Computed values

When Ti4ZnC2Sb (space group P-6m2) is calculated with r²SCAN, the cell volume per atom is 14.3 Å^3/atom.

When Chevrel-phase MgMo₃Se₄ (space group No. 2) is calculated with r²SCAN, the cell volume per atom is 20.9 Å^3/atom.

We ran r²SCAN on Hf₃NiRh₂Ga₂Al (space group No. 38) and found that its cell volume per atom is 16.2 Å^3/atom.

We ran r²SCAN on LiBa₂Cu₃Sb₄ (space group No. 115) and found that its cell volume per atom is 24.2 Å^3/atom.

When Rb4CaU3O12 (space group Im-3m) is calculated with r²SCAN, the cell volume per atom is 16.3 Å^3/atom.

We ran r²SCAN+rVV10 on BaSrTeSe (space group R3m) and found that its cell volume per atom is 36.5 Å^3/atom.

When C₂₃H₃₂N₄ (space group No. 1) is calculated with r²SCAN+rVV10, the cell volume per atom is 8.3 Å^3/atom.

When NdDyS₃ (space group No. 62) is calculated with r²SCAN, the cell volume per atom is 22.7 Å^3/atom.

When Sc₂RhZn (space group No. 225) is calculated with r²SCAN, the cell volume per atom is 17.4 Å^3/atom.

When HfZr2TiCu2 (space group P4mm) is calculated with r²SCAN, the cell volume per atom is 18.0 Å^3/atom.

We ran r²SCAN on CsGdMo2O8 (space group P2/c) and found that its cell volume per atom is 16.5 Å^3/atom. When it is measured, the volume is 16.25 Å³/atom (300 K, diffraction).

We ran r²SCAN+U on Ca₂ScPuO₆ (space group No. 14) and found that its cell volume per atom is 13.2 Å^3/atom.

When Er₂Cu(SO₄)₂(TeO₃)₂ (space group No. 2) is calculated with r²SCAN+U, the cell volume per atom is 13.1 Å^3/atom. Experimentally, it has a volume of 13.23 Å³/atom (298 K, diffraction).

We ran r²SCAN on Ni₈Al₂Sb (space group No. 12) and found that its cell volume per atom is 11.7 Å^3/atom.

We ran r²SCAN on La4Ru2Ag3 (space group C2/c) and found that its cell volume per atom is 26.3 Å^3/atom.

When CsAcF₄ (space group No. 123) is calculated with r²SCAN, the cell volume per atom is 21.1 Å^3/atom.

When Mn₅Ru₃ (space group No. 47) is calculated with r²SCAN, the cell volume per atom is 13.7 Å^3/atom.

When Sc₃Ti (space group No. 25) is calculated with r²SCAN, the cell volume per atom is 23.1 Å^3/atom.

When K₄U₃NpO₁₂ (space group No. 229) is calculated with r²SCAN+U, the cell volume per atom is 15.9 Å^3/atom.

We ran r²SCAN on Pa₂ScB₆C₃ (space group No. 191) and found that its cell volume per atom is 10.7 Å^3/atom.

When SrNiZn₂Ga (space group No. 44) is calculated with r²SCAN, the cell volume per atom is 18.9 Å^3/atom.

We ran r²SCAN on Pb₂VO₂F₅ (space group No. 2) and found that its cell volume per atom is 14.4 Å^3/atom. In experiments on Pb2VO2F5 (P-1), the volume is 14.36 Å³/atom (100 K, diffraction).

We ran r²SCAN on Mg₂Zn₃Ga₃ (space group No. 47) and found that its cell volume per atom is 16.6 Å^3/atom.

We ran r²SCAN on HfPt₂Au (space group No. 123) and found that its cell volume per atom is 17.1 Å^3/atom.